Computed values

When CoPtSi2 (Pmc21) is calculated with BEEF-vdW, the atomic volume is 13.5 Å^3/atom.

When wurtzite BN (+2.25% shear strain between [11-20] and [1-100]) is calculated with PET-OMat-S (machine-learned potential) (remark: without LO-TO splitting), the highest phonon wavenumber at q = 0 (without LO–TO splitting) is 1114 cm⁻¹. When unstrained BN (hexagonal, AA' stacking, P63/mmc) is measured, the highest zone-centre phonon is 1367 cm⁻¹ (infrared spectroscopy).

We ran HSE12 on Mn$_{2}$FeSi$_{3}$ (Cmmm) and found that its theoretical bandgap energy is 0.00 eV.

We ran PBEsol+DMFT on TiSiC$_{2}$ (P$\bar{4}$m2) and found that its max. long-lived d moment (PM state) is 0.032 Bohr magnetons and its largest instantaneous d-shell moment m$_{inst}$ is 1.441 Bohr magnetons.

We ran DFT (r2SCAN) on TiNb$_{2}$Si$_{2}$ (P4/mbm) and found that its heat of formation is -0.82 eV atom⁻¹.

We ran MACE-MPA-0 (machine-learned potential) on SrPtO$_{3}$ (Imma) (+2% biaxial strain in the (100) plane) and found that its wavenumber of the lowest-lying optical phonon at the Brillouin zone centre (negative if imaginary) is 74.85 cm⁻¹.

We ran DFT (PBEsol) on LuZrZnCd (I4/mmm) and found that its bulk modulus K is 89 GPa.

When AgZn2AlSe4 (I-42m) is calculated with DFT (r2SCAN), the wavenumber of the lowest-lying optical phonon at the Brillouin zone centre (negative if imaginary) is 46.22 cm⁻¹, the average ε$_{∞}$ is 6.344, the lattice thermal conductivity (κ$_{xx}$ + κ$_{yy}$ + κ$_{zz}$)/3 at room temperature is 3.382 W m⁻¹ K⁻¹, the phonon thermal conductivity perpendicular to the c-axis at room temperature is 3.490 W m⁻¹ K⁻¹, the lattice thermal conductivity in the c direction at room temperature is 3.167 W m⁻¹ K⁻¹ and the mean phonon thermal conductivity κ$_{ph}$ at room temperature, excluding phonon-isotope scattering is 3.428 W m⁻¹ K⁻¹.